## ordered Al0.5In0.5I3O9 [P3]
DFT (LDA) results
remark: doubtful: it includes the strain energy of another functional's geometry
AlI3O9–InI3O9 mixing energy (P63 endmembers as reference): 5.891 meV per atom

## HfSSe [P2/m], sheet, 1-layer slab
MS2 results
electron affinity χ: 5.22 eV

## rock-salt LiBr [Fm-3m]
DFT (r2SCAN) results
m_e*: 0.36 m0

## ordered InP0.6As0.4 [Cm]
DFT (PBEsol) results
computed electronic gap between occupied and empty levels: 0.082 eV

## O3-NaScO2, Mg at the Sc position (MgSc), substituted fraction x = 1/7
DFT (PBEsol) results
remark: doubtful: the moment doesn't fit the electron count, so bands are partly filled on this k-mesh
total magnetic moment per cell: 0.542 Bohr magnetons
largest on-site spin moment: 0.029 Bohr magnetons

## WS2 [P6_3/mmc], sheet, N = 2 layers
r²SCAN+rVV10 results
electron affinity χ: 3.95 eV
experiment: WS2 (R3m): electron affinity = 3.62 eV (film, 1 layer, inverse photoemission with UPS)

## CaGa4O7 [C2/c], neutral O vacancy (VO) (site 3 of 4), 24-site supercell
DFT (r2SCAN) results
computed largest E_g near the Fermi energy: 3.094 eV
computed electronic gap between occupied and empty levels: 3.094 eV

## Ni5AuZn6 [Pmmm], Co at the Ni position (CoNi) (next to 4 Ni and 8 Zn), substituted fraction x = 1/10
DFT (PBE) results
D(E) averaged from about 0.4 eV below to about 0.4 eV above E_F: 0.404 states/eV per atom

## galena (PbS), (001) surface, film 11.8 angstroms in thickness
WC results
electron affinity χ: 3.18 eV
experiment: PbS (Fm-3m): electron affinity = 4.6 eV (300 K)

## Bi, (11-20) film, around 12 Å in thickness
DFT (PBEsol) results
remark: doubtful
D(E) averaged from about 0.2 eV below to about 0.2 eV above E_F: 0.125 states/eV per atom

## RuRh5 (100) surface [C2/m], film 11.3 angstroms in thickness
DFT (PBEsol) results
γ_surf: 2.72 J/m2

## ordered Mg0.75Zn0.25O [R-3m], Al at the Zn position (AlZn), 25% Al doping
DFT (PBE) results
remark: doubtful: this method may have relaxed the cell to another structure than the given one
computed largest E_g near the Fermi energy: 0.268 eV
computed electronic gap between occupied and empty levels: 0.000 eV

## CdZn3S3Se [Cm], P substituting for S (site 2 of 6), 8.33% P
hybrid DFT (HSE06) results
remark: doubtful
total magnetic moment per cell: 0.500 Bohr magnetons
largest on-site spin moment: 0.144 Bohr magnetons

## ordered SnS1.5Se0.5 [Cm], sheet, N = 2 layers
r²SCAN+D3(BJ)-ATM results
remark: doubtful
m_e*: 0.37 m0

## ordered HfSi0.25Ge0.75O4 [P-43m]
DFT (PBE) results
volumetric mass density: 3.355 g cm⁻³
average nearest-neighbor distance: 1.756 Å
unit-cell edge length a: 8.443 Å
Si–neighbour distance averaged over the 4 closest atoms: 1.638 Å
Ge–neighbour distance averaged over the 4 closest atoms: 1.749 Å

## GaSn [I-4m2], Bi at the Sn position (BiSn), substituted fraction x = 1/16
PET-OMAD-S (machine-learned potential) results
substitution energy: 0.09 eV

## TaP (11-20) surface [P-6m2], film 16.4 angstroms in thickness
RPBE results
remark: doubtful: it includes the strain energy of another functional's geometry
γ_surf: 2.43 J/m2

## CdTe, (110) film, about 12 Å thick
DFT (PBEsol) results
electron affinity χ: 4.13 eV

## ordered BaHf0.25Ti0.25Zr0.5O3 [I4/mmm]
MACE-MPA-0 (machine-learned potential) results
B_0: 156 GPa

## TiAlAs [Fdd2]
DFT (PBE) results
D(E) averaged from about 0.2 eV below to about 0.2 eV above E_F: 0.357 states/eV per atom

## BiSbS3 [P21/m], sheet, 3 layers
SevenNet-0+D3(BJ) (machine-learned potential) results
cleavage energy: 0.38 J/m2

## ZrTe2 [P-3m1]
WC results
computed bandgap: 0.00 eV

## ordered Ga0.2Al0.8As (100) surface [Imm2], film 8.0 angstroms in thickness
HSE06@PBE results
ionization potential: 5.69 eV

## SnWS2TeSe [P3m1]
vdW-DF-cx results
D(E) averaged from about 0.4 eV below to about 0.4 eV above E_F: 0.244 states/eV per atom